AlGa5PSb5 in P3m1, cell parameters taken from Ga5AlPAs5 by HISS+SOC → computed band gap 0.00 eV
Re3Se4Te2 in P-3m1 by N12-SX → computed band gap 0.00 eV
Ru4Zr3HfSb4 in P-43m by DFT-LDA → volume 20.1 Å³ per atom
InZn3ScO6 in R3m, P = 2 GPa by GW (G0W0@r²SCAN) → computed band gap 3.12 eV
Sn3InLu2O6 in C2/m by PBEsol+D3(BJ) → density of states within about 0.4 eV of the Fermi level 0.133 states/eV per atom
15R-ZnS in R3m, +3% biaxial strain in the (0001) plane by DFT-LDA → energy relative to the unstrained cell 17.10 meV/atom, mean in-plane stress, positive in tension 4.693 GPa
orthorhombic perovskite InYO3 by DFT (PBEsol) → volume 12.8 Å³ per atom [experiment: InYO3 (P63cm): volume 13.86 Å³/atom (diffraction)]
AgCu4Sr in F-43m, cell parameters taken from SrPd4Ag by rMGGAC → density of states within about 0.2 eV of the Fermi level 0.532 states/eV per atom
MgNb2Sc in P4/mmm by HSE06 hybrid DFT (remark: doubtful: the average over energy may be far from the value at the Fermi level itself, and can even change the other way) → density of states within about 0.2 eV of the Fermi level 0.854 states/eV per atom
AlAuSe2 in Pccm by HSE06+D3 → volume 26.2 Å³ per atom
VTa2CN2 in Cm by DFT (PBEsol) → volume 10.1 Å³ per atom
ferroelectric NbLiO3, under biaxial strain of +0.5% in the (11-20) plane by r2SCAN meta-GGA → energy relative to the unstrained cell 0.411 meV/atom, mean in-plane stress, positive in tension 1.243 GPa
Ni3PtSi2 in P4mm by mBEEF → energy of formation -0.58 eV per atom
CdSiPSb in I212121 by DFT (PBEsol) → mean electron mass 0.08 electron masses
Al8CoFeTi2 in I4/mmm by AM05 → computed band gap 0.00 eV
Mg3S2Se in R3m by DFT (PBEsol) → static permittivity 7.0
Au2Ti in I4/mmm by MACE-MPA-0 (machine-learned potential) → volume 17.2 Å³ per atom [experiment: volume 16.74 Å³/atom (diffraction)]
cubic K2CsSb, under biaxial strain of -3% in the (001) plane by AM05 → energy relative to the unstrained cell 5.112 meV/atom, mean in-plane stress, positive in tension -0.679 GPa
Al2Ga3TlN6 in P3m1 by DFT (PBEsol) (remark: doubtful: the gap is so narrow that the bands may be crossed or inverted) → computed band gap 0.07 eV
BSi2P in I-42d by DFT (PBEsol) (remark: without LO-TO splitting) → top optical phonon 762 cm⁻¹
InAgAt4 in I-4 by DFT (PBEsol) (remark: without LO-TO splitting) → top optical phonon 151 cm⁻¹
Cd4PbTe4Se in Imm2 by DD-r²SCANH → computed band gap 2.08 eV
NaReCl6 in R-3 by r2SCAN meta-GGA → energy of formation -1.11 eV per atom
NiRh4 in I4/m, P = 2.5 GPa by r2SCAN meta-GGA → change in volume -0.902 %